DFT results

At the HSE06 level, Al1 La1 O5 Sr2 (space group Ima2) shows a computed energy gap of 5.53 eV. At the HSE06 level, InI (space group Cmcm) shows a computed E_g^dir of 1.60 eV and a computed E_g (with SOC) of 1.37 eV. According to r²SCAN, the (010) surface of orthorhombic Na2CrO4 (space group Cmcm) (no spin) has an ionisation energy of 7.09 eV. According to r²SCAN, a (115)-oriented surface of Al1 Ge1 Si2 Zr2 (space group Amm2) has a surface energy of 1.69 J/m^2. According to r²SCAN, Y4GaTe3 (space group P2/c) has a formation enthalpy of -1.42 eV per atom. According to r2SCAN+U, Cr2 Cu3 Ir1 O6 (space group C2/m) has a B_0 of 177 GPa. At the r²SCAN level, ordered Ta₀.₈Nb₀.₂C (space group I4/m) shows a B_0 of 335 GPa. At the r2SCAN+rVV10 level, Al2 As3 Ga1 (space group Pbca) shows a B_0 of 68 GPa. At the PBEsol level, Hf3Sn2C2 (space group P-3m1) shows a B_0 of 140 GPa. At the r²SCAN level, Mg3 Ni5 Pt1 (space group R3̄m) shows a crystal density of 7.69 g/cm³, an energy relative to competing phases of 17 meV/atom, a cohesive energy of the solid of 4.08 eV per atom and a N(E_F) of 0.49 per eV per atom. According to RPA on RPBE's orbitals, for r2SCAN's lowest face, ordered Ta₀.₅Nb₀.₅N (space group P6̄m2) has a γ_RPA of 3.25 J/m^2. At the r2SCAN+rVV10 level, Sc6In2N5 (space group P63/mmc) shows a modulus of elasticity in shear of 87 GPa and a Young's modulus E of 219 GPa. According to r²SCAN, Ba1 Cs1 Hf6 N9 (space group P1) has a formation enthalpy of -1.66 eV per atom. At the r²SCAN level, CsMg2(BF4)5 (space group C2/m) shows a formation enthalpy of -3.28 eV per atom. At the r²SCAN level, a (001)-oriented surface of B1 Ni1 (space group P4₂/nmc) (nonmagnetic calculation) shows a WF of 5.18 eV. At the r2SCAN+rVV10 level, a (0001)-oriented surface of Ga2 Ge1 Se2 (space group P3m1) shows a surface energy of 0.13 J/m^2. According to r2SCAN+rVV10, a (010)-oriented surface of K2 Pd1 Sb2 (space group Cmcm) has a surface energy of 0.28 J/m^2. At the r2SCAN+rVV10 level, the H interstitial (Hᵢ) in Cu1 In1 Te2 (space group I4̄2d) shows a total magnetic moment of the cell with one extra H atom relative to the pristine cell of 0.00 Bohr magnetons. According to HSE06 with spin-orbit coupling where it matters, averaged at 300 K, over all directions, Cu3 Ga3 P8 S4 Si5 (space group I4̄) (carriers: holes) has an average hole effective mass (HSE06) of 0.66 m₀. At the HSE06 level, La1 Li3 N2 (space group Pmc2₁) shows a computed energy gap of 2.22 eV. At the r2SCAN+rVV10 level, In2 Se5 (space group P2₁2₁2₁) shows a cell volume per atom of 28.5 A^3/atom. According to r²SCAN, the dilute limit of Ga doping in Co1 Si2 Y1 (space group P6₃/mmc) has a dilute heat of solution of Ga of -0.24 eV, a dissolution energy of gallium at saturation of 0.32 eV, a V(cell with one Ga solute) − V(pristine cell) of 3.2 Å3 and a ΔH_sol(saturation) − ΔH_sol(elemental reference) of 0.56 eV. At the r²SCAN level, a (011)-oriented surface of Mo1 P2 Re1 (space group Pmc2₁) (slab: large) shows a r2SCAN-calculated adsorption energy E_ads for H₂O of -0.86 eV, a r2SCAN-calculated adsorption energy E_ads for NH₃ of -1.22 eV and a r²SCAN relative adsorption energy ΔΔE_ads(H₂O − NH₃) of 0.36 eV. At the r²SCAN level, β-tin Ge shows a cell volume per atom of 18.7 A^3/atom. As measured, Ge (Fd-3m) has a volume of 22.63 Å³/atom (298 K, diffraction). According to r²SCAN, Y6Al2N (space group Fm-3m) has a modulus of elasticity in shear of 45 GPa and a Young's modulus E of 109 GPa. According to r²SCAN, Hf3 Li2 N4 (space group Immm) has a B_0 of 184 GPa. At the r²SCAN level, a (001)-oriented surface of Al2 Ni1 O4 (space group Imma) shows an ionisation energy of 8.17 eV. At the r2SCAN+rVV10 level, NiMnF8 (space group Imm2) shows a modulus of elasticity in shear of 23 GPa and a Young's modulus E of 60 GPa. At the r²SCAN level, Ge1 Na1 Se5 Sr5 (space group Amm2) shows a crystal density of 4.24 g/cm³, an energy relative to competing phases of 52 meV/atom and a cohesive energy of the solid of 4.18 eV per atom. At the r²SCAN level, a (001)-oriented surface of Ge3 Nb4 Sc1 (space group I4/mcm) shows a surface energy of 1.65 J/m^2. At the r²SCAN level, N6 Nb3 Sc1 (space group C2/m) shows a B_0 of 171 GPa. At the r2SCAN+rVV10 level, the (100) surface of Tl3In2AlSe6 (space group I4/mcm) shows a surface energy of 0.33 J/m^2.